Simulation summary

Q: What does LAK give for Al2CaC2 (space group P-3m1)?
A: The volume per atom is 13.0 A^3/atom.

Measurements on ZnO (P63mc) find a volume of 11.90 Å³/atom (293 K, diffraction).
Task: estimate the PET-OMat-S+D3(BJ) (machine-learned potential) result for ZnO (space group F-43m).
Answer: volume per atom 12.1 A^3/atom

Task: estimate the PBE result for NbHfC2 (space group P4/mmm).
Answer: volume per atom 11.9 A^3/atom

As measured, MgF2 (P42/mnm) at ambient pressure has a volume of 10.73 Å³/atom (diffraction).
Task: estimate the LDA result for rutile MgF2 (space group P42/mnm) (at 3 GPa).
Answer: volume per atom 10.4 A^3/atom

In the lab, unstrained CaSi (Cmcm) shows a volume of 24.22 Å³/atom (diffraction).
Task: estimate the PBE+D3 result for CrB-type CaSi (biaxial ε∥ = -0.8%, (001) plane).
Answer: volume per atom 22.9 A^3/atom

Experimentally, WSe2 (P63/mmc) has a volume of 20.26 Å³/atom (diffraction).
Task: estimate the rev-vdW-DF2 result for 3R-WSe2.
Answer: volume per atom 20.7 A^3/atom

Task: estimate the PET-OMAD-S (machine-learned potential) result for Zn2HgSe2Te (space group P3m1).
Answer: volume per atom 26.3 A^3/atom

Task: estimate the PBE result for GaInN2 (space group P-4m2) (biaxial ε∥ = -1%, (110) plane).
Answer: volume per atom 13.7 A^3/atom

As measured, unstrained C (P63/mmc) has a volume of 8.82 Å³/atom (diffraction).
Q: What does r2SCAN+rVV10 give for graphite (C) (space group P63/mmc) (-1.2% biaxial strain in the (0001) plane)?
A: The volume per atom is 8.5 A^3/atom.

As measured, unstrained Li (Fm-3m) has a volume of 21.35 Å³/atom (diffraction).
Task: estimate the optB86b-vdW result for Li (space group Fm-3m) (biaxial ε∥ = +2.4%, (110) plane).
Answer: volume per atom 21.2 A^3/atom

As measured, unstrained GeTe (Fm-3m) has a volume of 27.27 Å³/atom (diffraction).
Q: What does MACE-MPA-0 (machine-learned potential) give for alpha-GeTe (biaxial ε∥ = -0.8%, (0001) plane)?
A: The volume per atom is 28.4 A^3/atom.

Q: What does PBEsol give for WSi3C4 (space group P3m1)?
A: The volume per atom is 10.9 A^3/atom.

Experiment gives Ge (Fd-3m) a volume of 22.64 Å³/atom (298 K, diffraction).
Q: What does Tersoff (force field) give for Ge-I?
A: The volume per atom is 22.6 A^3/atom.

Task: estimate the PET-OMat-S (machine-learned potential) result for ScGaN2 (space group P3m1).
Answer: volume per atom 13.2 A^3/atom

Q: What does PBEsol give for Al2InN3 (space group P-3m1)?
A: The volume per atom is 9.7 A^3/atom.

Q: What does PBE+D3(BJ) give for NaTl-type LiCd (space group Fd-3m)?
A: The volume per atom is 17.8 A^3/atom.

Measurements on Al2MgO4 (Fd-3m) find a volume of 9.87 Å³/atom (diffraction).
Q: What does rigid-ion Morse (force field) give for normal spinel Al2MgO4?
A: The volume per atom is 9.4 A^3/atom.

In experiments on Si (Fd-3m), the volume is 20.02 Å³/atom (298 K, diffraction).
Task: estimate the PET-MAD-S 1.6 (machine-learned potential) result for 2H-Si.
Answer: volume per atom 20.2 A^3/atom

In the lab, Ir (Fm-3m) at ambient pressure shows a volume of 14.15 Å³/atom (diffraction).
Q: What does MEAM (force field) give for fcc Ir (space group Fm-3m) (at 7.5 GPa)?
A: The volume per atom is 13.9 A^3/atom.

Experiment gives Mg3Sb2 (P-3m1) a volume of 26.18 Å³/atom (diffraction).
Q: What does PBE give for Mg3Sb2 (space group P-3m1)?
A: The volume per atom is 27.0 A^3/atom.

Experiment gives unstrained FeSe2 (Pnnm) a volume of 16.51 Å³/atom (148 K, diffraction).
Q: What does PET-OMat-S (machine-learned potential) give for marcasite-type FeSe2 (space group Pnnm) (+2% uniaxial strain along [001])?
A: The volume per atom is 16.8 A^3/atom.

Q: What does r²SCAN give for Pt2Al3 (space group P-3m1)?
A: The volume per atom is 15.9 A^3/atom.

Q: What does PBEsol give for Ru4Sc3Zr (space group Im-3m)?
A: The volume per atom is 16.1 A^3/atom.

Experiment gives CdS (P63mc) at ambient pressure a volume of 25.12 Å³/atom (diffraction).
Task: estimate the PBEsol result for wurtzite CdS (space group P63mc) (pressurized to 1 GPa).
Answer: volume per atom 24.5 A^3/atom

Q: What does PET-OMAD-S (machine-learned potential) give for CsInSe2 (space group I4/mcm)?
A: The volume per atom is 32.2 A^3/atom.

Q: What does PET-OMAD-S (machine-learned potential) give for GaBAs2 (space group R3m)?
A: The volume per atom is 18.0 A^3/atom.

Measurements on TiB2 (P6/mmm) find a volume of 8.59 Å³/atom (diffraction).
Task: estimate the PBEsol result for AlB2-type TiB2.
Answer: volume per atom 8.4 A^3/atom

Experiment gives MoB2 (P6/mmm) at ambient pressure a volume of 8.27 Å³/atom (diffraction).
Task: estimate the PBE result for AlB2-type MoB2 (pressurized to 12 GPa).
Answer: volume per atom 8.5 A^3/atom

In the lab, unstrained Cu (Fm-3m) shows a volume of 11.49 Å³/atom (180 K, diffraction).
Task: estimate the PBEsol result for fcc Cu (uniaxially strained by +1% along [111]).
Answer: volume per atom 11.4 A^3/atom

In experiments on unstrained SiC (6-layer polytype, P63mc), the volume is 10.36 Å³/atom (diffraction).
Task: estimate the PET-OMat-S (machine-learned potential) result for 6H-SiC (uniaxially strained by -1.5% along [0001]).
Answer: volume per atom 10.4 A^3/atom

As measured, Au3CsSe2 (P-3m1) has a volume of 29.64 Å³/atom (diffraction).
Q: What does WC give for Au3CsSe2 (space group P-3m1)?
A: The volume per atom is 29.6 A^3/atom.

Experiment gives KBrO3 (R3m) a volume of 16.95 Å³/atom (diffraction).
Task: estimate the PBEsol result for KBrO3 (space group R3m).
Answer: volume per atom 16.6 A^3/atom